Calculated properties

With PET-OMat-S (machine-learned potential), we obtain for Cd3ZnS3Se (space group P3m1) a shear modulus (Hill average) of 18.84 GPa, a Young's modulus (Hill average) of 50.56 GPa, an elastic constant C11 of 78.15 GPa, an elastic constant C12 of 42.54 GPa, an elastic constant C13 of 36.46 GPa and an elastic constant C33 of 92.91 GPa.
Calculations on 8H-ZnS (space group P63mc, no. 186) with PBE yield a theoretical smallest direct gap of 2.237 eV. When it is measured, the band gap is 3.83 eV (8H).
With PBE, we obtain for ordered In0.75Ga0.25Te (space group I422, no. 97) (under an applied pressure of 1.5 GPa) a theoretical band gap of 0.0 eV.
With PBEsol, we obtain for Co (space group Fm-3m) a volume of 10 Å³/atom. In experiments on it, the volume is 11.13 Å³/atom (291 K, diffraction).
Calculations on ordered Sc0.5Al0.25In0.25N (space group P2/m, no. 10) with PET-MAD-S 1.6 (machine-learned potential) yield a volume of 11 Å³/atom.
With LDA, we obtain for GaInS3 (space group R32, no. 155) a lowest optical phonon at the zone centre (negative if imaginary) of 65.07 cm⁻¹.
With PET-OMAD-S (machine-learned potential), we obtain for SnPb5S4Se2 (space group C2/m, no. 12) (+3% uniaxial deformation along [010], cell otherwise fixed) an energy relative to the unstrained cell of 6.002 meV/atom and a uniaxial stress, positive in tension of 2.352 GPa.
With PET-MAD-S 1.6 (machine-learned potential), we obtain for a sheet of Sc2SeTe2 (+3% uniaxial strain in its plane, at right angles to a shortest lattice vector, other dimensions held) an energy relative to the unstrained cell of 5.741 meV/atom and a uniaxial stress, positive in tension of 2.084 N/m.
With PET-OMAD-S (machine-learned potential), we obtain for L12-ordered AgAu3 a shear modulus (Hill average) of 28.39 GPa, a Young's modulus (Hill average) of 79.97 GPa, an elastic constant C11 of 172.5 GPa, an elastic constant C12 of 131.6 GPa, an elastic constant C44 of 35.36 GPa and a Poisson's ratio (Hill average) of 0.408.
With PBEsol, we obtain for ordered Sn0.0625Ge0.1875Si0.75 (space group Cm, no. 8) (+2.4% biaxial strain in (100), no Poisson relaxation) a theoretical smallest direct gap of 0.376 eV.
Calculations on cubic BAs (space group F-43m, no. 216) with GFN1-xTB (tight binding) yield a volume of 13 Å³/atom. Experiment gives BAs (F-43m) a volume of 13.63 Å³/atom (diffraction).
Calculations on Sn2CuAu (space group P-6m2, no. 187) (uniaxial strain ε = -1% along [1-100]) with PBE yield a density of states within about 0.2 eV of the Fermi level of 0.340 states/eV per atom.
Calculations on LuIn3 (space group Pm-3m) with PBEsol yield a volume of 23 Å³/atom. Experiment gives LuIn3 (Pm-3m) a volume of 23.59 Å³/atom (diffraction).
With r2SCAN+D4, we obtain for ordered AlTe0.25Se0.5S0.25 (space group R3m, no. 160) a hole mass (harmonic mean over directions) of 0.318 m_e.
Calculations on ZnFe5O8 (space group F-43m, no. 216) (uniaxial strain ε = +2.4% along [110]) with PBE yield a largest spin moment on one atom of 3.828 μB, an energy relative to the unstrained cell of 2.932 meV/atom and a uniaxial stress, positive in tension of 3.768 GPa.
Calculations on SnTiSi2O8 (space group P3, no. 143) (under an applied pressure of 1.5 GPa) with GW (G0W0@PBE) yield a theoretical smallest direct gap of 6.406 eV.
With PBE, we obtain for InNaSi2O6 pyroxene a volume of 12 Å³/atom. When it is measured, the volume is 11.59 Å³/atom (diffraction).
Calculations on B2 TaRu with SevenNet-l3i5 (machine-learned potential) yield a volume of 16 Å³/atom. Experiment gives TaRu (Pm-3m) a volume of 16.19 Å³/atom (diffraction).
Calculations on AlTlH4 (space group P4/mmm, no. 123) with PBE yield a lowest optical phonon at the zone centre (negative if imaginary) of -69.76 cm⁻¹.
With PBEsol+U, we obtain for Ir3TiO8 (space group C2/m, no. 12) a density of states within about 0.4 eV of the Fermi level of 0.424 states/eV per atom.
With PBEsol, we obtain for Ru a lowest optical phonon at the zone centre (negative if imaginary) of 204.8 cm⁻¹.
With HSE06@PBE, we obtain for SnCSi2O8 (space group P3m1) (at 4.5 GPa) a theoretical smallest direct gap of 5.016 eV.
With LDA, we obtain for 1T-SnSe2 (space group P-3m1) (-2.25% uniaxial strain along [0001]) (remark: without LO-TO splitting) a highest zone-center phonon of 240 cm-1.
With r2SCAN, we obtain for Pd2TiTaSi4 (space group Pm, no. 6) (under an applied pressure of 5 GPa) a volume of 15 Å³/atom.
Calculations on Nb5C2N3 (space group R-3m, no. 166) with PBE yield a density of states within about 0.2 eV of the Fermi level of 0.434 states/eV per atom.
Calculations on Nb2LaAgO7 (space group I-4m2, no. 119) (under an applied pressure of 5 GPa) with B3LYP yield a theoretical band gap of 2.3 eV.
Calculations on Cs2Pb2Br5I (space group Cmmm) (+0.8% biaxial strain in the (010) plane) with PBEsol yield a volume of 43 Å³/atom.
With SevenNet-0 (machine-learned potential), we obtain for NiPtFe2 (space group I4/mmm, no. 139) an elastic constant C11 of 96.62 GPa, an elastic constant C12 of 101.6 GPa, an elastic constant C13 of 100.3 GPa, an elastic constant C33 of 255.1 GPa and an elastic constant C44 of 70.34 GPa.
With HSE06@PBE, we obtain for SnPbSi2O8 (space group Pm) a theoretical smallest direct gap of 2.370 eV.
Calculations on ordered Ga0.6Al0.4As (space group R3m, no. 160) with PBEsol yield a theoretical band gap of 0.8 eV. As measured, Ga0.6Al0.4As (alloy, F-43m) has a band gap of 1.92 eV (film, 296 K, band-edge photoluminescence peak energy, composition by AES).
With PBE, we obtain for ordered Nb0.5Ta0.5C (space group P4/mmm, no. 123) a volume of 11 Å³/atom.
With HSE06@PBE, we obtain for Al4YBN6 (space group P3m1, no. 156) a theoretical band gap of 3.2 eV.